Computed values

Compound  Space group  lab value  Functional  Remark  Result
NdHfAl2  No. 57  -  DFT-r2SCAN  4f moments left out; the magnetic order is undecided  largest atom-resolved magnetic moment 0.11 μ_B; magnetisation μ0M 0.04 T; absolute spin polarisation at the Fermi level 20 %
CoCrMoO4  No. 74  -  r2SCAN+U  -  modulus of elasticity in shear 62 GPa; tensile modulus 168 GPa
In2WO3  No. 2  -  DFT-r2SCAN  -  ΔEf -1.50 eV/atom
Mn5Pd4Ga3  P4/mmm  -  DFT-r2SCAN  -  volumetric mass density 8.74 g/cc; energy of cohesion 3.85 eV/atom; DOS at the Fermi level 0.37 per eV per atom
Sn2Ge  No. 63  -  DFT-r2SCAN  -  ΔEf 0.03 eV/atom
BiSnSbO6  P312  BiSnSbO6 (cubic pyrochlore, Fd-3m): band gap = 2.83 eV (powder, UV-vis diffuse reflectance)  DFT-HSE06  -  calculated electronic band gap 3.45 eV
NbFe2Au7  P4/mmm  -  DFT-r2SCAN  the magnetic order is undecided  largest atom-resolved magnetic moment 3.28 μ_B; magnetisation μ0M 0.46 T; absolute spin polarisation at the Fermi level 30 %; FM stabilisation energy against the most favourable competing order 0.0 meV per magnetic atom
BaLaV2O6  No. 129  -  r2SCAN+U  -  volumetric mass density 6.47 g/cc; energy relative to competing phases 5 meV/atom